## CdZn5S6 in No. 160, +1% uniaxial strain along [0001]
PBEsol results
lattice parameter along the a axis: 3.823 Å
unit-cell parameter c: 57.41 Å
mass density: 4.330 g/cm3
average nearest-neighbor distance: 2.340 Å
minimum first-shell distance around Cd: 2.472 Å
longest Cd–X distance (X = first-shell neighbor): 2.518 Å

## SiSn in I-4m2
LDA (VWN) results
electronic density of states near the Fermi level (within about 0.2 eV): 0.424 states/eV per atom
mean carrier speed at the Fermi energy: 12.14 10⁵ m/s

## Co2Pt2VGe in P-6m2
PBEsol results
remark: doubtful
heat of formation: -0.16 eV/atom

## ScInN2 in No. 166, -0.75% uniaxial strain along [0001]
PBE results
volume: 12.2 Å³ per atom

## GeCrTe3 in R-3, +2% biaxial strain in the (0001) plane
LDA results
magnetization M: 0.60 μ_B/atom
measured: unstrained GeCrTe3 (layered van der Waals honeycomb, R-3): saturation moment per atom = 0.6 μB (single crystal, 2 K, isothermal magnetization)

## HfSnO4 in No. 65, +3% uniaxial strain along [100], other dimensions held
PBE results
average nearest-neighbor distance: 2.101 Å
minimum first-shell distance around Sn: 2.096 Å
longest Sn–X distance (X = first-shell neighbor): 2.171 Å

## SiO2 in No. 33, +3% biaxial strain in the (001) plane
non-SCC DFTB (tight binding) results
E_strained − E_unstrained: 4.441 meV per atom
half-trace of the in-plane stress tensor (compression negative): 1.701 GPa

## SnSb2Te4, sheet
PBEsol results
conduction band minimum below the vacuum level: 4.28 eV

## FeCoO4, sheet, +2% biaxial strain in its plane
PBE+U results
electronic density of states near the Fermi level (within about 0.2 eV): 0.366 states/eV per atom
spin polarization P close to the Fermi level: 98.26 %
maximum site-projected spin moment: 3.715 Bohr magnetons

## Li2LuCl5 in No. 87
r2SCAN results
remark: doubtful
hole effective mass (harmonic mean over directions): 1.256 m₀

## W4STe7 in No. 156
rev-vdW-DF2 results
mass density: 9.419 g/cm3
average nearest-neighbor distance: 2.687 Å
lattice parameter along the a axis: 3.486 Å
unit-cell parameter c: 27.82 Å
mean distance between the tungsten site and the 6 closest atoms: 2.699 Å

## V5B2Si T2 phase, +1.6% biaxial strain in the (100) plane
r2SCAN+rVV10 results
electronic density of states near the Fermi level (within about 0.4 eV): 0.442 states/eV per atom

## La2ScInO6 in No. 123
PBEsol results
CBM effective mass: 0.80 m₀

## wurtzite AlN in P63mc, +0.75% biaxial strain in the (0001) plane
PBE results
lowest q = 0 optical phonon frequency ν_opt (minus sign if imaginary): 239.8 cm-1
average electronic part of the relative permittivity: 4.563
measured: unstrained AlN (P63mc): electronic permittivity = 4.6

## Mg3AsBi in No. 67, at 2 GPa
PBE results
longest Bi–X distance (X = first-shell neighbor): 3.066 Å
volume change: -4.929 %

## chalcopyrite CuGaTe2 in I-42d, +1.6% biaxial strain in the (001) plane
PW91 results
volume: 29.0 Å³ per atom

## carobbiite (KF)
MS2 results
calculated direct gap E_g,dir: 6.619 eV
measured: band gap = 10.7 eV (rocksalt)

## SnGe3Si2N8 in No. 6, +0.5% biaxial strain in the (001) plane
LDA results
E_strained − E_unstrained: 0.544 meV per atom
half-trace of the in-plane stress tensor (compression negative): 1.498 GPa

## Nb2CN in No. 164, P-3m1 order with 25% unlike pairs
PW91 results
remark: doubtful: it includes the strain energy of another functional's geometry
E_rel (reference: P-3m1 ordering, 8% unlike pairs): -22.84 meV per atom

## Zn8S5Se3 in No. 156, -1% biaxial strain in the (0001) plane
HSE06@PBE results
calculated direct gap E_g,dir: 2.496 eV

## CoPtNi2 in No. 47
SevenNet-0 (machine-learned potential) results
lowest q = 0 optical phonon frequency ν_opt (minus sign if imaginary): 87.14 cm-1

## Mg2AsCl in No. 160
PET-OMAD-S+D3(BJ) (machine-learned potential) results
remark: doubtful: it relaxed to a cell whose proportions differ from the given one's by over 8%
elastic constant C44: 13.07 GPa
isotropic Poisson ratio (VRH): 0.386
aggregate compressional wave velocity V_P: 3.928 km/s
transverse elastic wave velocity in the polycrystal: 1.692 km/s
θ_D from the mean sound velocity: 196.9 K

## Ta2VC3 in No. 139
PBEsol results
electronic density of states near the Fermi level (within about 0.2 eV): 0.397 states/eV per atom

## Cd3MnAs2I2 in No. 156, +2% uniaxial strain along [1-100]
PBEsol results
maximum site-projected spin moment: 4.205 Bohr magnetons
E_strained − E_unstrained: 1.483 meV per atom
axial stress under uniaxial loading (tensile positive): 0.766 GPa

## ScBa2NbO6 in No. 123
TPSS results
remark: doubtful: it includes the strain energy of another functional's geometry
heat of formation: -3.16 eV/atom

## Rb2VNbO6 in No. 225
PBEsol results
remark: doubtful
CBM effective mass: 0.37 m₀

## SnPtSe4, sheet, +0.5% biaxial strain in its plane
r2SCAN results
lowest q = 0 optical phonon frequency ν_opt (minus sign if imaginary): 83.68 cm-1

## Sn4SSeTe2 in No. 10, +3% biaxial strain in the (001) plane
r2SCAN results
E_strained − E_unstrained: 10.42 meV per atom
half-trace of the in-plane stress tensor (compression negative): 1.986 GPa

## Cu in Fm-3m
EAM (force field) results
Hill shear modulus: 48.58 GPa
isotropic Young's modulus in the Voigt–Reuss–Hill (VRH) scheme: 130.5 GPa
isotropic Poisson ratio (VRH): 0.343
aggregate compressional wave velocity V_P: 4.774 km/s
transverse elastic wave velocity in the polycrystal: 2.332 km/s
θ_D from the mean sound velocity: 342.4 K
measured: shear modulus = 44 GPa (fcc), Young's modulus = 129.8 GPa (isotropic), Poisson's ratio = 0.35 (298 K), longitudinal speed of sound = 5 km/s (298 K), transverse speed of sound = 2.325 km/s (293 K), Debye temperature = 343 K (fcc)

## HfZrC2 in R-3m, at 5 GPa
PBE results
volume change: -2.058 %

## ZnGeN2 in No. 166
LDA results
K_0: 225 GPa

## Pb2SnI6 in No. 164
rVV10 results
K_0: 18 GPa